{"formula": "Fr2LiNaSe2", "sg": "P-4m2", "xc": "PBEsol", "atomic volume [Å^3/atom]": 31.6}
{"formula": "GeHfRu", "sg": "P-6m2", "xc": "HSE06", "atomic volume [Å^3/atom]": 16.5}
{"formula": "B4 MgS", "lab value": "MgS (Fm-3m): volume 17.61 Å³/atom (diffraction)", "xc": "PBEsol", "atomic volume [Å^3/atom]": 22.5}
{"formula": "ordered Cd0.5Hg0.5Se", "sg": "R3m", "xc": "Stillinger-Weber (force field)", "atomic volume [Å^3/atom]": 27.9}
{"formula": "GaY", "sg": "Cmcm", "lab value": "volume 23.79 Å³/atom (diffraction)", "xc": "MACE-MPA-0 (machine-learned potential)", "atomic volume [Å^3/atom]": 24.1}
{"formula": "Al3B2P5", "sg": "I-4m2", "xc": "PET-MAD-S 1.6 (machine-learned potential)", "atomic volume [Å^3/atom]": 16.7}
{"formula": "NbV5", "sg": "P-3m1", "case": "uniaxially strained by +2% along [0001]", "xc": "r2SCAN", "atomic volume [Å^3/atom]": 14.2}
{"formula": "CoFe6NiPt2", "sg": "P4mm", "xc": "SevenNet-0 (machine-learned potential)", "atomic volume [Å^3/atom]": 12.5}